DFT results

formula; space group; case; expt.; method; remark; result
Ba7Bi8O24; I-4, no. 82; -; -; r²SCAN, for the best-conducting or the mean polarisation; above a zero of ε1 at 0.55 eV that is too damped to count; energy of the lowest plasmon for the best-conducting or the mean polarisation 1.72 eV
Sr2PbZr3O9; Pnma, no. 62; -; -; DFT-HSE06; -; calculated band gap 4.81 eV
Ra2TiSi2O8; P4bm, no. 100; temperature: 300; -; DFT-HSE06; -; "lattice thermal conductivity in its best direction at 300 K by the Boltzmann equation in HSE06 1.88 W/(m K); mean lattice thermal conductivity with one isotope of each element at 300 K by the Boltzmann equation in HSE06 1.60 W/(m K); share of the heat-carrying phonons' scattering that is by four-phonon collisions at 300 K by the Boltzmann equation in HSE06 12.2 %; free path beyond which half of the heat is carried at 300 K by the Boltzmann equation in HSE06 2.5 nm; lattice thermal conductivity along a at 300 K by the Boltzmann equation in HSE06 1.88 W/(m K); lattice thermal conductivity along b at 300 K by the Boltzmann equation in HSE06 1.88 W/(m K)"
DyAlB4; Cmmm, no. 65; (111)-oriented surface; -; DFT-r2SCAN; -; surface energy 2.17 J/m2
AgRh2Ir3Sb4Te8; P-3, no. 147; -; -; r²SCAN+rVV10; -; "cohesive energy 4.20 eV/atom; states at Fermi level 0.182 per eV per atom"
Li3Ba2AgTe4; Pmc21, no. 26; -; -; DFT-r2SCAN; -; bulk modulus 32 GPa
Cu2WSe4; I-42m; -; -; DFT-HSE06; -; calculated least direct gap 2.28 eV
Ca4MgNi3H12; Im-3m, no. 229; -; -; DFT-r2SCAN; -; net moment 0.00 μB/atom
Ba3Al2Si3; Cmcm, no. 63; -; -; vdW-DF3-opt2; -; energy of formation -0.45 eV/atom
zinc hexafluorogermanate; R-3, no. 148; -; -; HSE06 with spin-orbit coupling where it matters, over all directions; -; mean electron mass 0.54 m_e
ScAlCO; R-3m, no. 166; start: r²SCAN, carriers: electrons; -; G0W0 from r²SCAN, with spin-orbit coupling where it matters, at 300 K; -; density-of-states mass of the electrons by G0W0 2.40 mₑ
Cd3InGa2As3S3; Pmm2, no. 25; -; -; DFT-r2SCAN; -; net moment 0.00 μB/atom
TiOsIr2; P4/mmm, no. 123; -; -; DFT-r2SCAN; -; energy of formation -0.57 eV/atom
Hf2Ti3GeO12; P-1; temperature: 300; -; DFT-HSE06; -; lattice thermal conductivity along c at 300 K by the Boltzmann equation in HSE06 2.44 W/(m K)
HgP2; Pna21; -; -; DFT-HSE06; -; calculated least direct gap 2.10 eV
silicon sesquioxide; R-3c, no. 167; (0001)-oriented surface; -; DFT-r2SCAN; -; surface energy 1.68 J/m2
Ag2MgGeS4; I-42m, no. 121; -; -; DFT-r2SCAN; -; bulk modulus 61 GPa
lutetium oxide; C2/m, no. 12; -; Lu2O3 (Ia-3): band gap 5.5 eV (optical edge); PBE0; -; calculated band gap 6.38 eV
AgSb2As; P4mm, no. 99; -; -; DFT-r2SCAN; -; net moment 0.00 μB/atom
Mn2HF3; C222, no. 21; -; -; r²SCAN+U; -; "largest atomic moment 4.21 μB; magnetisation 0.00 T; lead of parallel spins over the best other order -22 meV per magnetic atom"
Na3Mg3Sc3TeSe8; Cm, no. 8; -; -; DFT-r2SCAN; -; volume 24.7 Å³/atom
ordered Hf0.5Ti1.5B2C; R3m, no. 160; -; -; DFT-r2SCAN; -; "shear modulus 230 GPa; Young's modulus 529 GPa"
Cu2BN; R3m, no. 160; -; -; DFT-r2SCAN; -; bulk modulus 82 GPa
Ti6PtPb; Pm-3; -; -; isotropic Eliashberg theory in PBEsol; -; superconducting temperature by isotropic Eliashberg theory 5.7 K
2H-tungsten ditelluride; P63/mmc, no. 194; -; -; HSE06, on the structure from r²SCAN+D4, of the electrons alone, at long wavelengths; -; "birefringence in HSE06 1.334; refractive index in HSE06 3.691"
LaMg2TaN4; P3121, no. 152; -; -; DD-RSH-CAM with spin-orbit coupling; -; calculated band gap 3.86 eV
niobium disulfide; C2/m, no. 12; -; NbS2 (phase not stated): formation enthalpy -356 kJ/mol (298.15 K); rev-vdW-DF2; -; energy of formation -1.11 eV/atom
CaLa3Rh4O14; Pmna, no. 53; (010)-oriented surface; -; DFT-r2SCAN; -; surface energy 1.21 J/m2
Cu12ZnAl2GeS16; I-42m, no. 121; -; -; DFT-r2SCAN; -; "shear modulus 27 GPa; Young's modulus 73 GPa"
ZnBe2Te3; Cmc21, no. 36; -; -; r²SCAN+rVV10; -; volume 24.1 Å³/atom
CaSc2Se3; Immm, no. 71; -; -; DFT-PBEsol; -; "shear modulus 45 GPa; Young's modulus 112 GPa"
zinc-blende MgSe; F-43m; -; MgSe (halite type, Fm-3m): density 4.27 g/cm³; DFT-PBEsol; -; "density 3.28 g/cm³; energy above competing phases 50 meV/atom"